1. β-Y2Si2O7 [C2/m, no. 12], Sn dopant on a Si site (Sn_Si), 1-in-6 replacement: HSE06 computed widest DOS gap near the Fermi level EF 6.140 eV, computed energy gap between occupied and unoccupied states 6.140 eV
2. Bi2O2Se [No. 139], aluminum substituting for bismuth, 1 in 10: DD-r²SCANH computed widest DOS gap near the Fermi level EF 1.545 eV, computed energy gap between occupied and unoccupied states 1.545 eV
3. Lu3AlO6 [R-3], neutral Al-on-Lu antisite, 40-atom cell: PBEsol computed widest DOS gap near the Fermi level EF 4.040 eV, computed energy gap between occupied and unoccupied states 4.040 eV
4. SnPtSe4 [C2/m, no. 12], S dopant on a Se site (S_Se) (next to 2 Pt and 1 Sn), 1-in-24 replacement: optB88-vdW computed widest DOS gap near the Fermi level EF 0.424 eV, computed energy gap between occupied and unoccupied states 0.424 eV
5. Cd4Zn3S4Se3 [R3m], neutral Zn interstitial, 42-atom cell: HSE06 (remark: doubtful) computed widest DOS gap near the Fermi level EF 0.828 eV
6. MgHg4Te5 [R3m, no. 160], neutral Mg monovacancy (V_Mg), cell size N_atoms = 40: HSE06 computed widest DOS gap near the Fermi level EF 0.343 eV, computed energy gap between occupied and unoccupied states 0.000 eV
7. Sr2CrNbO6 [C2/m, no. 12], neutral Sr monovacancy (V_Sr), cell size N_atoms = 30: HSE06 (remark: not the ground state) computed widest DOS gap near the Fermi level EF 1.190 eV, computed energy gap between occupied and unoccupied states 0.000 eV, total spin moment per cell 7 Bohr magnetons, largest local spin magnetic moment μ_spin 2.222 Bohr magnetons [experimental value: undoped Sr2CrNbO6 (Fm-3m): band gap = 2.36 eV (diffuse reflectance)]
8. MgCd5Te6 [P-4m2, no. 115], neutral Cd monovacancy (V_Cd) (site 2 of 3), cell size N_atoms = 24: HSE06 (remark: doubtful: the moment doesn't fit the electron count, so bands are partly filled on this k-mesh) computed widest DOS gap near the Fermi level EF 1.317 eV, computed energy gap between occupied and unoccupied states 0.000 eV, total spin moment per cell 1.248 Bohr magnetons, largest local spin magnetic moment μ_spin 0.246 Bohr magnetons
9. Mg3Cd2ZnSe6 [P3m1]: HSE06 computed widest DOS gap near the Fermi level EF 2.174 eV, computed energy gap between occupied and unoccupied states 2.174 eV
10. GaAl3N3P [Amm2, no. 38], neutral P monovacancy (V_P), cell size N_atoms = 64: CAM-B3LYP computed widest DOS gap near the Fermi level EF 2.995 eV, computed energy gap between occupied and unoccupied states 2.995 eV, total spin moment per cell 1 Bohr magnetons, largest local spin magnetic moment μ_spin 0.042 Bohr magnetons
11. In4GaPAs4 [Cm, no. 8], Sb dopant on an As site (Sb_As) (site 4 of 4), 12.5% Sb-doped: r²SCANh+SOC computed widest DOS gap near the Fermi level EF 0.632 eV, computed energy gap between occupied and unoccupied states 0.632 eV
12. KZnB3O6 [P-1, no. 2], Bi dopant on a Zn site (Bi_Zn), 1-in-4 replacement: r²SCAN+D4 computed widest DOS gap near the Fermi level EF 2.181 eV, computed energy gap between occupied and unoccupied states 1.482 eV
13. Hg3Zn3SeTe5 [Pm], Au substituting for Hg (site 3 of 3), 1 in 6: HSE06 computed widest DOS gap near the Fermi level EF 0.329 eV, computed energy gap between occupied and unoccupied states 0.000 eV
14. KTaO3 [Pm-3m, no. 221], S dopant on an O site (S_O), 1-in-24 replacement: GW (G₀W₀@r²SCAN) computed widest DOS gap near the Fermi level EF 3.077 eV, computed energy gap between occupied and unoccupied states 3.077 eV [experimental value: undoped KTaO3 (Pm-3m): band gap = 3.5 eV (powder, diffuse reflectance)]
15. FrRuF6 [R-3m, no. 166], neutral F monovacancy (V_F), cell size N_atoms = 24: DD-PBE0 computed widest DOS gap near the Fermi level EF 4.714 eV, computed energy gap between occupied and unoccupied states 4.714 eV, total spin moment per cell 8 Bohr magnetons, largest local spin magnetic moment μ_spin 2.010 Bohr magnetons
16. Mg2VI6 [P-31m, no. 162]: rVV10 computed widest DOS gap near the Fermi level EF 1.449 eV, computed energy gap between occupied and unoccupied states 1.449 eV